DFT-r2SCAN predicts that Nb10CuAg [Cmmm] (1 + 1 superlattice) has a volume per atom of 17.4 Å^3/atom.

DFT-PBEsol gives ScHf₂As [Cmcm] a volume per atom of 19.9 Å^3/atom.

PET-OMAD-S+D3(BJ) (machine-learned potential) gives chalcopyrite silver thioaluminate [I-42d] a volume per atom of 20.1 Å^3/atom. When it is measured, the volume is 20.80 Å³/atom (diffraction).

DFT-PBEsol gives Mg₂ZnCdSSe₃ [Cm] (2 + 2 superlattice) a volume per atom of 24.8 Å^3/atom.

Stillinger-Weber (force field) gives Zn2SeS [P3m1] (2 + 2 superlattice) a volume per atom of 21.3 Å^3/atom.

DFT-PBEsol gives Y₄AlGaSn₄ [Pmmm] (1 + 1 superlattice) a volume per atom of 24.7 Å^3/atom.

PET-OMat-S (machine-learned potential) gives BaSrEuBi2 [P2/m] (1 + 1 superlattice) a volume per atom of 42.8 Å^3/atom.

DFT-PBEsol gives Sc₃Cu₂ [P-3m1] a volume per atom of 19.0 Å^3/atom.

HSE03 predicts that cubic antiperovskite Ca₃SiO has a volume per atom of 20.9 Å^3/atom. When Ca3SiO (Pnma) is measured, the volume is 20.98 Å³/atom (diffraction).

DFT-PBEsol predicts that PbSeS [P21212] (2 + 2 superlattice) has a volume per atom of 29.0 Å^3/atom.

DFT-r2SCAN predicts that Cu₂AuGaS₄ [I-42m] has a volume per atom of 19.1 Å^3/atom.

optB86b-vdW gives wurtzite zinc monoxide a volume per atom of 12.1 Å^3/atom. As measured, ZnO (P63mc) has a volume of 11.90 Å³/atom (293 K, diffraction).